DFT results

When GeSi4C (space group P3m1) is calculated with PET-OMat-S (machine-learned potential), the V/N is 17.3 A^3/atom.
We ran PBE on Ta3Ge2Si4 (space group C2, no. 5) and found that its V/N is 15.2 A^3/atom.
We ran r2SCAN on 3R-AgInO2 and found that its V/N is 14.8 A^3/atom. In experiments on it, the volume is 14.63 Å³/atom (diffraction).
We ran PBEsol on the barium calcium tungsten oxide BaCaW2O8 (space group I-4, no. 82) and found that its V/N is 14.7 A^3/atom.
When the hafnium zirconium nitride HfZrN (space group Pmn21, no. 31) is calculated with SevenNet-l3i5 (machine-learned potential), the V/N is 16.0 A^3/atom.
When Si2AsP3O14 (space group P1, no. 1) is calculated with PBE, the V/N is 10.1 A^3/atom.
We ran PBE on c-Si and found that its V/N is 20.5 A^3/atom. Experimentally, it has a volume of 20.02 Å³/atom (298 K, diffraction).
We ran PBE on ordered Sn0.625Ge0.125Si0.25 (space group Cm, no. 8) and found that its V/N is 30.5 A^3/atom.
We ran PBE on the hafnium zirconium titanium sulfide HfZrTi2S8 (space group P1, no. 1) and found that its V/N is 18.8 A^3/atom.
When InBP2 (space group P3m1, no. 156) is calculated with PET-OMat-S (machine-learned potential), the V/N is 18.1 A^3/atom.
When PbCdHgSeTe2 (space group Cm, no. 8) is calculated with r2SCAN, the V/N is 33.8 A^3/atom.
When L10 PdAu (space group P4/mmm) is calculated with EAM (force field), the V/N is 15.8 A^3/atom.
We ran PBEsol on SrCaPbTiO6 (space group I-4) and found that its V/N is 12.8 A^3/atom.
We ran SevenNet-0 (machine-learned potential) on ordered Ge0.5Si0.5O2 (space group I41md, no. 109) and found that its V/N is 8.9 A^3/atom.
When Cd3HgS4 (space group Cm) is calculated with PBEsol, the V/N is 25.0 A^3/atom.
When B4 ZnO is calculated with MACE-MPA-0 (machine-learned potential), the V/N is 12.4 A^3/atom. Experiment gives it a volume of 11.90 Å³/atom (298 K, diffraction).
We ran PET-OMat-S+D3(BJ) (machine-learned potential) on W2Mo2S5Te3 (space group Cm, no. 8) and found that its V/N is 20.9 A^3/atom.
When SbAs3 (space group R3m, no. 160) is calculated with PET-OMat-S (machine-learned potential), the V/N is 24.3 A^3/atom.
When the magnesium platinum silicide Mg2PtSi (space group P63/mmc, no. 194) is calculated with LDA, the V/N is 16.4 A^3/atom. As measured, it has a volume of 16.73 Å³/atom (diffraction).
When ordered W0.5Mo0.5Se2 (space group Pmma, no. 51) is calculated with PBE+D3(BJ), the V/N is 19.8 A^3/atom.
We ran PBEsol on Zn4Te2SSe (space group Amm2) and found that its V/N is 24.2 A^3/atom.
We ran PET-MAD-S 1.6+D3(BJ) (machine-learned potential) on ordered In0.5Ga0.5Se (space group P3m1, no. 156) and found that its V/N is 26.8 A^3/atom.
We ran GFN1-xTB (tight binding) on Al5GaP2As4 (space group Cm, no. 8) and found that its V/N is 21.8 A^3/atom.
We ran r2SCAN+D3(BJ) on ordered Zn0.25Cd0.75Te (space group P-43m, no. 215) and found that its V/N is 32.9 A^3/atom.
We ran PBE on InBNP (space group P3m1, no. 156) and found that its V/N is 14.1 A^3/atom.
We ran MACE-MPA-0 (machine-learned potential) on Zr2O2STe (space group P21, no. 4) and found that its V/N is 16.8 A^3/atom.
We ran PBE on MgZnSi2O6 (space group R3, no. 146) and found that its V/N is 9.2 A^3/atom.
When the yttrium indium gallium nitride Y2In2GaN5 (space group C2/m, no. 12) is calculated with PBEsol, the V/N is 12.6 A^3/atom.
We ran MACE-MPA-0+D3(BJ) (machine-learned potential) on ordered InSb0.5P0.5 (space group P-4m2, no. 115) and found that its V/N is 30.1 A^3/atom.
We ran MACE-MPA-0 (machine-learned potential) on ZrSi2O6 (space group C222, no. 21) and found that its V/N is 17.5 A^3/atom.
When Ga2Al3As2Sb3 (space group Cm, no. 8) is calculated with PET-OMAD-S (machine-learned potential), the V/N is 26.3 A^3/atom.
We ran PBE on HfZrGe2O8 (space group Pm, no. 6) and found that its V/N is 12.0 A^3/atom.